Compound	Space group	System	Method	Remark	Cell volume per atom [Å^3/atom]	experiment
Ni3Pt4Cu	P4/mmm	+3% uniaxial strain along [001]	hybrid DFT (HSE06)	doubtful	13.7	-
monoclinic Cr2TiTe2Se2	Cm	uniaxial strain ε = -0.5% along [100]	DFT-PBEsol	-	20.9	-
rhombohedral Mg3VNi4	R-3m	-	DFT (r2SCAN)	-	13.1	-
monoclinic Mg2Co2Ga3	C2/m	-	DFT-PBEsol	-	15.1	-
tetragonal Sr2ScO3F	P4/nmm	-	SevenNet-0+D3(BJ) (machine-learned potential)	-	15.2	-
monoclinic ordered Hf0.6Ti0.4SSe	Cm	-2% biaxial strain parallel to (010)	rVV10	-	22.5	-
RhPtNiGa	F-43m	+0.75% biaxial strain in the (110) plane	DFT-PBEsol	-	13.3	-
orthorhombic Hf2NbAl	Cmcm	uniaxial strain ε = -1% along [001]	DFT-PBEsol	-	18.7	-
tetragonal Na2La2NCl5	I4/mmm	-	PBEsol+D3(BJ)	-	26.0	-
rhombohedral In5GaAlN7	R3m	uniaxial strain ε = -0.5% along [0001]	GFN1-xTB (tight binding)	-	13.2	-
tetragonal W8Re	I4/mmm	-	PET-OMat-S (machine-learned potential)	-	16.0	-
hexagonal VTi2C2	P63/mmc	-	MACE-MPA-0 (machine-learned potential)	-	11.8	-
monoclinic CuCdAlSe3	Cm	-	DFT (r2SCAN)	-	23.8	-
KAgCdS2	P2/c	-	DFT (r2SCAN)	-	26.4	-
tetragonal FeRhAg	P4/nmm	-	DFT-PBEsol	not the ground state	13.9	-
monoclinic Sr2LuBiO6	C2/m	-0.8% biaxial strain parallel to (010)	DFT (r2SCAN)	-	14.5	-
trigonal ordered Ga0.625Al0.375Te0.125Se0.875	P3m1	-0.75% biaxial strain parallel to (0001)	r2SCAN+D3(BJ)	-	25.1	-
rhombohedral V3NiS6	R-3	-	DFT-PBEsol	-	14.7	-
orthorhombic IrAlO4	Cmmm	-	DFT (r2SCAN)	-	9.8	-
C6H12O6Re2S2	P-1	at 4 GPa	r2SCAN+rVV10	-	9.3	C6H12O6Re2S2 (P-1) at ambient pressure: volume = 11.32 Å³/atom (173 K, diffraction)
monoclinic Cs2Se5	C2/m	-	PET-OMAD-S (machine-learned potential)	-	33.0	-
Hf4Ru5Ga	P4/mmm	-	MACE-MPA-0 (machine-learned potential)	-	16.4	-
monoclinic PtPd2NiGe4	Pm	uniaxial strain ε = +4.5% along [001]	DFT (r2SCAN)	-	15.8	-
rhombohedral KScBi2O6	R3	ordered R3 structure with 50% unlike-atom pairs	SevenNet-l3i5 (machine-learned potential)	-	15.3	-
monoclinic La2Ru2CPb2	C2/m	0.5 GPa	PET-OMat-S (machine-learned potential)	-	23.1	-
β1-Cu3Al	-	-1.5% biaxial strain parallel to (110)	WC	-	11.7	-
Mg3Pt2Sn2	R-3m	-	optPBE-vdW	-	20.1	-
triclinic TeS	P1	-	TM	-	27.9	-
tetragonal ScTe4	P4/mcc	-	WC	-	29.8	-
fluorite-type plumbic oxide	-	-	TM	-	12.8	PbO2 (P42/mnm): volume = 13.88 Å³/atom (diffraction)
MoFeGaC	P-3m1	-	PET-OMat-S (machine-learned potential)	-	12.1	-
K2NiF4-type calcium orthosilicate	-	8 GPa	DFT-PBEsol	-	10.1	Ca2SiO4 (P21/c) at ambient pressure: volume = 12.24 Å³/atom (diffraction)